Simulation summary

We ran AM05 on sellaite (magnesium fluoride) and found that its average volume per atom is 11 Å³ per atom. Experiment gives MgF2 (P42/mnm) a volume of 10.88 Å³/atom (diffraction).
We ran r²SCAN+D3(BJ) on MgVPO2F8 [Cm] and found that its frequency of the lowest Γ-point optical mode (negative values denote imaginary frequencies) is 34.03 cm^-1.
We ran SevenNet-0 (machine-learned potential) on LuScO4 [Cm] and found that its heat of formation is -2.9 eV/atom.
When LuCuO₂ [P6₃/mmc] (ε_biax = -1.5% in the (101̄0) plane, all other strains zero) is calculated with DFT-r2SCAN (remark: without LO-TO splitting), the highest Γ-point phonon frequency is 782 cm^-1.
When Hf₂AgIn [P4/mmm] is calculated with HISS, the average volume per atom is 20 Å³ per atom.
When Cd2SnSiAs4 [I-4] is calculated with TASK, the computed band-gap energy is 1.0 eV.
When germania (GeO₂) [Pna2₁] is calculated with DFT-r2SCAN (remark: without LO-TO splitting), the highest Γ-point phonon frequency is 951 cm^-1. When GeO2 (rutile-type, P42/mnm) is measured, the highest zone-centre phonon is 873 cm⁻¹ (300 K, micro-Raman spectroscopy).
When In6NP4As [R3] is calculated with r²SCAN+rVV10, the heat of formation is -0.3 eV/atom.
When In5As4Sb [R3m] is calculated with DFT-r2SCAN, the cell parameter a is 4.384 angstrom, the cell parameter along the c axis is 53.73 angstrom, the volumetric mass density is 5.544 g/cm3, the nearest-neighbor distance averaged over all atoms is 2.660 angstrom, the minimum first-shell distance around In is 2.635 angstrom and the maximum distance from In to its first-shell neighbors is 2.832 angstrom.
When PdCu₇ [Fm3̄m] is calculated with HISS, the computed band-gap energy is 0.0 eV.
When InCdBiBr5Cl [P1] is calculated with DFT-HSE06, the heat of formation is -0.9 eV/atom.
When Cs₂MoCl₅ [P4/mmm] is calculated with vdW-DF2 (remark: not the ground state), the average volume per atom is 36 Å³ per atom.
When ZnCdSi2Ge2O10 [C2] is calculated with DFT-PBEsol (remark: doubtful: the cell and its end members may not have kept one structure), the ΔE_mix vs. C2/c CdSiGeO₅ and C2/c ZnSiGeO₅ is 27.46 meV atom⁻¹.
We ran DFT-r2SCAN on Nb₃Cu₂Al [P4/mmm] and found that its phonon-limited basal-plane resistivity at 300 K is 14.02 uOhm cm, its phonon-limited resistivity along the c axis at 300 K is 77.07 uOhm cm, its λ is 0.443 and its mean free path of electrons at 300 K is 6.240 nm.
We ran GAM on BaCaNi [P21/m] (+2% uniaxial strain along [100], other dimensions held) and found that its frequency of the lowest Γ-point optical mode (negative values denote imaginary frequencies) is 50.23 cm^-1.
We ran PET-OMat-S (machine-learned potential) on Al₃PAsSb [Cm] and found that its incompressibility is 64 GPa.
We ran DFT-r2SCAN on ScCd₂BiO₆ [R3] and found that its average electron effective mass is 0.29 m_0.
When MgCd₂ZnTe₄ [R3m] is calculated with DFT-PBEsol, the average electron effective mass is 0.09 m_0.
When Mg4TeSe3 [Pm-3m] (+1% biaxial strain in the (111) plane) is calculated with mBEEF, the computed band-gap energy is 1.8 eV.
When NaAuTe [F4̄3m] is calculated with DFT-r2SCAN, the average volume per atom is 26 Å³ per atom. As measured, NaAuTe (P63/mmc) has a volume of 25.54 Å³/atom (diffraction).
We ran DFT-PBEsol on ditantalum silicide (Ta₂Si) [I4/mcm] (uniaxial [100] strain of -1.2%) and found that its frequency of the lowest Γ-point optical mode (negative values denote imaginary frequencies) is 107.1 cm^-1.
We ran r²SCAN+rVV10 on W3Fe [Cmmm] and found that its average volume per atom is 15 Å³ per atom.
When Sc₄Au₆CuPd [I4mm] is calculated with SevenNet-0 (machine-learned potential), the average volume per atom is 18 Å³ per atom.
We ran DFT-r2SCAN on Ti₂GaSb₃ [P4̄m2] and found that its heat of formation is -0.4 eV/atom.